Computed values

PET-OMAD-S (machine-learned potential) gives TiCu4 (Pnma) an energy of formation of -0.10 eV/atom. Measurements on it find a formation enthalpy of -27.65 kJ/mol (calorimetry).
DFT-r2SCAN gives Ca3Zn(010) (Pnma) (film thickness 5.0 Å) a work function of 2.51 eV.
DFT-PBEsol predicts that tellurium at the chlorine position in Cs2MgMnCl6 (I4/mmm) (substituted fraction x = 1/18) has a net spin moment of the cell of 14 μB and a largest spin moment on one atom of 4.406 μB.
SCAN+rVV10 predicts that Pb2CdS3 (Imm2) (remark: doubtful: it includes the strain energy of another functional's geometry) has an energy of formation of -0.63 eV/atom.
DFT-r2SCAN gives calcium nitride(10-11) (P-3m1) (film thickness 8.9 Å) an electron affinity of 1.36 eV.
MS0 predicts that In substituting for Al in Cr4AlB6 (Cmmm) (1 in 4) (remark: doubtful: it includes the strain energy of another functional's geometry) has a substitution energy of 2.04 eV.
DFT-PBEsol gives AuSn3Sb(010) (P21/c) (film thickness 4.5 Å) a work function of 4.33 eV.
DFT-r2SCAN gives FeCoPtNi (R3m) a lowest optical phonon at the zone centre (negative if imaginary) of -107.6 cm⁻¹.
DFT-r2SCAN predicts that antimony at the tin position in TaFe2Sn (Fm-3m) (substituted fraction x = 1/8) (remark: not the ground state) has a substitution energy of 0.10 eV.
B3LYP gives a neutral tin vacancy in Tl2MnSnTe4 (I-42m) (32 atoms per supercell) (remark: not the ground state) a net spin moment of the cell of 16 μB and a largest spin moment on one atom of 4.402 μB.
HSEsol gives Zr4C2TeSe(11-20) (P-6m2) (film thickness 6.9 Å) a calculated band gap of 0.00 eV.
HISS predicts that Ni3Sb(100) (I4/mmm) (film thickness 9.2 Å) has a work function of 4.70 eV.
DFT-HSE06 gives indium at the zinc position (site 6 of 6) in HgZn3S3Se (P3m1) (substituted fraction x = 1/18) (remark: doubtful: the k-mesh, or the interpolation on it, may be too coarse) a calculated widest gap near the Fermi level of 0.702 eV.
HISS gives RbLiBr2(100) (Immm) (film thickness 6.4 Å) a calculated band gap of 5.24 eV.
DFT-r2SCAN gives copper at the lead position (site 1 of 2) in Pb2ZrNbO6 (R3m) (substituted fraction x = 1/8) a lattice constant a of 5.803 Å, a lattice constant c of 14.39 Å, a mean distance from the doped site to its 3 nearest neighbours of 2.168 Å and a change in volume per atom of -0.676 %.
DFT-HSE06 gives MgLaRu(10-10) (P-62m) (film thickness 12.5 Å) a calculated band gap of 0.00 eV.
HISS+SOC gives the (100) surface of In2AlAs2Sb (I-4m2) (6.5 Å film) an electron affinity of 4.52 eV.
DFT-PBEsol gives Mn8Co(101) (I4/mmm) (film thickness 6.2 Å) (remark: doubtful) a work function of 4.33 eV.
DFT-HSE06 predicts that HfCo2BGe (I4mm) has a density of states within about 0.4 eV of the Fermi level of 0.260 states/eV per atom.
r²SCAN+rVV10 predicts that a neutral tin vacancy in PbSnS2 (P-1) (supercell size: 32 atoms, reference: pure elements) (remark: doubtful: the cells may differ in a second way, such as a distortion that only some of them made, so their differences needn't come from the stated change) has a defect formation energy of 0.58 eV.
optB88-vdW predicts that thallium at the tin position (3-fold site) in tritin tetroxide (P21/c) (substituted fraction x = 1/12) (remark: doubtful: it includes the strain energy of another functional's geometry) has a substitution energy of 2.20 eV.
TASK predicts that the (001) surface of MgY2F8 (C2/m) (8.6 Å film) (remark: doubtful: the result may have an error that comes from the set-up or the analysis) has a calculated band gap of 8.43 eV.
DFT-r2SCAN predicts that a (101) film of LaPdBi2 (about 8 Å thick (on the ordered crystal's own axes)) has a work function of 4.18 eV.
MACE-MPA-0 (machine-learned potential) gives Nb3TaVN5 (Cm) a volume of 10.6 Å³/atom.